Simulation summary

At the DFT (r2SCAN) level, Pd4As2Se7 (P1) shows an energy of formation of -0.29 eV per atom. At the DFT (PBEsol) level, Al3CdLa2 (R-3m) shows a net moment of 0.00 μB per atom. According to DFT (r2SCAN), NaYbC2O6 (R-3) has a calculated least direct gap of 0.71 eV. According to DFT (r2SCAN), In2AgYb3 (P-3m1) has a shear modulus of 22.4 GPa and a Young's modulus of 58 GPa. At the DFT (r2SCAN) level, FeNi5 (C2/m) shows a volume of 10.7 Å³ per atom. According to DFT (r2SCAN), MoTi2B6 (R-3m) has a bulk modulus of 282 GPa. At the DFT (r2SCAN) level, BiPmO3 (C2) shows an energy of formation of -2.43 eV per atom. According to DFT (r2SCAN), MoTaC (P2_12_12) (ISPIN = 1) has a volume of 13.0 Å³ per atom. When CdCs2Cl4 (I4/mmm) is measured, the formation enthalpy is -1326 kJ/mol (powder, 298.1 K, solution calorimetry). According to DFT (PBE), CdCs2Cl4 (P2_1/m) has an energy of formation of -1.68 eV per atom. According to DFT (PBE), LaLiAsH (P-6m2) has an energy of formation of -1.05 eV per atom. According to DFT (PBE), KCoS2 (R-3m) has a density of 3.62 g/cm³, an energy above competing phases of 54 meV/atom and a cohesive energy of 3.66 eV/atom. At the DFT-LDA level, LiNdPb6 (Fm-3m) shows a density of 10.68 g/cm³ and a states at Fermi level of 0.46 per eV per atom. According to DFT (r2SCAN), VCo2CuS4 (Cmm2) has a calculated least direct gap of 0.87 eV. According to r2SCAN+U, CrFeBi2O6 (R3) has a shear modulus of 58 GPa and a Young's modulus of 151 GPa. At the HSEsol level, ordered Mg0.8Cd0.2S (I-4) shows an energy of formation of -1.41 eV per atom. At the r2SCAN+U level, WScO4 (Cm) (remark: the magnetic order is undecided) shows a net moment of 0.17 μB per atom. At the DFT (r2SCAN) level, Ca2Ga3Al (P3m1) shows an energy of formation of -0.54 eV per atom. At the r2SCAN+rVV10 level, gamma-MnO2H (P2_1/c) shows a largest atomic moment of 3.23 μB, a magnetisation of 0.00 T and a lead of parallel spins over the best other order of -73 meV per magnetic atom. According to DFT (r2SCAN), NiCo3V (Cm) has a density of 8.58 g/cm³, an energy above competing phases of 59 meV/atom, a cohesive energy of 4.74 eV/atom and a states at Fermi level of 0.81 per eV per atom. According to r2SCAN+rVV10, Rb2SnBr4 (Cmce) has an energy of formation of -1.48 eV per atom. At the r2SCAN+U level, WCrMnO6 (Pc) shows a largest atomic moment of 3.31 μB, a magnetisation of 0.00 T and a lead of parallel spins over the best other order of -2 meV per magnetic atom. At the r2SCAN+rVV10 level, NbTaS (P4/nmm) shows a density of 9.87 g/cm³, an energy above competing phases of 90 meV/atom, a cohesive energy of 6.77 eV/atom and a states at Fermi level of 0.63 per eV per atom. At the r2SCAN+U level, VBa2Si2O7I (P4bm) shows a volume of 16.1 Å³ per atom. According to r2SCAN+rVV10, LuSCl (P4_2/mmc) has a calculated band gap of 2.55 eV.